Simulation summary

Task: estimate the PET-MAD-S 1.6 (machine-learned potential) result for Al3As2Sb (No. 119).
Answer: formation energy -0.47 eV/atom

Q: What does DFT-r2SCAN give for ε-TiH2 (I4/mmm)?
A: The formation energy is -0.55 eV/atom.
In experiments on it, the formation enthalpy is -144 kJ/mol (the most negative of five values that differ by 15%).

Q: What does DFT-PBE give for a two-dimensional structure of InBr?
A: The formation energy is -0.72 eV/atom.

Q: What does DFT-PBEsol give for MnRhAs (No. 189) (remark: doubtful: two programs disagree under PBEsol)?
A: The formation energy is -0.34 eV/atom.

Task: estimate the DFT-PBE result for Al3P2As (No. 31).
Answer: formation energy -0.58 eV/atom

Task: estimate the LAK result for cubic LaTiO3 (No. 221) (remark: doubtful: it includes the strain energy of another functional's geometry).
Answer: formation energy -3.52 eV/atom

Task: estimate the DFT-r2SCAN result for ZnAl2GeO6 (P-6m2).
Answer: formation energy -2.20 eV/atom

Task: estimate the DFT-PBEsol result for Zr5Sn3 (No. 193).
Answer: formation energy -0.65 eV/atom
Experiment gives it a formation enthalpy of -569.6 kJ/mol (direct synthesis calorimetry).

Task: estimate the DFT-PBEsol result for Y2In2AlN5 (No. 166).
Answer: formation energy -0.87 eV/atom

Q: What does DFT (LDA) give for ScGa3N4 (No. 6) (remark: doubtful: it includes the strain energy of another functional's geometry)?
A: The formation energy is -0.97 eV/atom.

Task: estimate the DFT-PBEsol result for Ni4B3 (C2/c).
Answer: formation energy -0.34 eV/atom
Experimentally, Ni4B3 (orthorhombic, Pnma) has a formation enthalpy of -179.1 kJ/mol (298 K).

Q: What does DFT (LDA) give for GeSi2C2Sn (No. 156) (remark: doubtful: it includes the strain energy of another functional's geometry)?
A: The formation energy is 0.09 eV/atom.

Q: What does PET-OMat-S (machine-learned potential) give for SnSi2Ge3 (P3m1)?
A: The formation energy is 0.09 eV/atom.

Q: What does MACE-MPA-0 (machine-learned potential) give for Ru7Si4 (No. 187)?
A: The formation energy is -0.25 eV/atom.

Q: What does DFT-PBEsol give for a two-dimensional structure of TiSnS2Se2?
A: The formation energy is -0.74 eV/atom.

Q: What does DFT-r2SCAN give for LaSc2S4Cl (No. 123)?
A: The formation energy is -2.22 eV/atom.

Q: What does PET-OMAD-S (machine-learned potential) give for NbW2CN2 (No. 187)?
A: The formation energy is -0.70 eV/atom.

Task: estimate the DFT (LDA) result for Ca3BiTaO7 (No. 107) (remark: doubtful: it includes the strain energy of another functional's geometry).
Answer: formation energy -2.73 eV/atom

Task: estimate the MACE-MPA-0 (machine-learned potential) result for ZrSiCSn (No. 31).
Answer: formation energy -0.01 eV/atom

Q: What does SCAN give for La3AlO6 (No. 148) (remark: doubtful: it includes the strain energy of another functional's geometry)?
A: The formation energy is -3.60 eV/atom.

Q: What does DFT-PBE give for IrCuAl3 (No. 156) (remark: doubtful: it includes the strain energy of another functional's geometry)?
A: The formation energy is -0.57 eV/atom.

Q: What does DFT-PBEsol give for InLiMoO4 (Cm)?
A: The formation energy is -1.79 eV/atom.

Task: estimate the PET-MAD-S 1.6 (machine-learned potential) result for In2Al2As3Bi (No. 6).
Answer: formation energy -0.33 eV/atom

Task: estimate the MACE-MPA-0 (machine-learned potential) result for wurtzite InSb (P63mc).
Answer: formation energy -0.12 eV/atom
When InSb (F-43m) is measured, the formation enthalpy is -7.44 kcal/mol (298 K).